## monoclinic tungsten titanium vanadium oxide (WTiV₂O₈) in Pm, +1.8% shear strain between [010] and [001]
DFT-r2SCAN results
magnetization M: 0.28 Bohr magnetons per atom

## trigonal titanium oxide (TiO₂) in P3₁21, +0.5% uniaxial strain along [0001]
WC results
remark: doubtful: the cells may differ in a second way, such as a distortion that only some of them made, so their differences needn't come from the stated change
CBM effective mass: 1.48 m_e
experiment: unstrained TiO2 (anatase, I41/amd): electron mass = 1 m_e (approximate)

## tetragonal intermetallic Ta₂NbRu₃ in P4/mmm, -1% biaxial strain in the (001) plane
DFT-PBE results
volume per atom: 15.9 Å³ per atom

## trigonal gallium aluminum nitride (Ga₃Al₅N₈) in P3m1, P3m1 order with 12% unlike pairs
DFT-r2SCAN results
remark: doubtful: it includes the strain energy of another functional's geometry
ΔE relative to the P3m1 ordered structure (25% unlike pairs): -0.386 meV/atom

## trigonal Mg₂GeO₄ in P3̄m1, +1% biaxial strain in the (0001) plane
DFT-PBE results
lattice constant a: 6.126 Å
lattice constant c: 4.976 Å
density: 3.804 g/cm3
mean NN distance: 1.877 Å
shortest Mg–neighbor distance in the first coordination shell: 2.056 Å
maximum first-shell bond length around magnesium: 2.255 Å
experiment: unstrained Mg2GeO4 (olivine, Pnma): density = 4.029 g/cm³ (single crystal, 298 K)

## wurtzite ZnS in P63mc, -3.6% biaxial strain in the (11-20) plane, other dimensions held
Stillinger-Weber (force field) results
total energy per atom referenced to zero strain: 42.13 meV/atom
mean in-plane stress (negative in compression): -12.23 GPa

## trigonal lanthanum scandium oxide (LaScO₃) in P3m1
DFT-PBEsol results
formation energy: -3.44 eV/atom

## SnS, sheet
DFT-HSE06 results
ionisation energy: 4.75 eV

## trigonal Se in P3₁21
GLLB-SC results
calculated band gap: 1.52 eV
experiment: band gap = 1.8 eV (298 K)

## rhombohedral HfSi₄C₅ in R3m
DFT-PBE results
formation energy: -0.15 eV/atom

## rhombohedral PbSiGe₂ in R3m, -3% uniaxial strain along [1-100], other dimensions held
PW91 results
calculated band gap: 0.00 eV

## trigonal Zn₂SeTe in P3m1
revTPSS results
CBM effective mass: 0.12 m_e

## orthorhombic hafnium oxide (HfO₂) in Pca2₁
PW91 results
formation energy: -3.64 eV/atom
experiment: HfO2 (phase not stated): formation enthalpy = -271.5 kcal/mol, or -3.924 eV/atom (298 K)

## orthorhombic GeSi₂O₆ in C222, -0.75% uniaxial strain along [001]
rigid-ion Morse (force field) results
total energy per atom referenced to zero strain: 0.228 meV/atom
uniaxial normal stress (compression negative): -0.638 GPa

## orthorhombic PbAu₂PSb in Amm2, +3% biaxial strain in the (001) plane
DFT-PBE results
maximum first-shell bond length around antimony: 2.648 Å
strain along the (001) plane normal: -2.087 %

## ferroelectric TaLiO₃ in R3c, +0.8% uniaxial strain along [0001]
r²SCAN+SOC results
volume per atom: 10.5 Å³ per atom
experiment: unstrained TaLiO3 (R3c): volume = 10.56 Å³/atom (diffraction)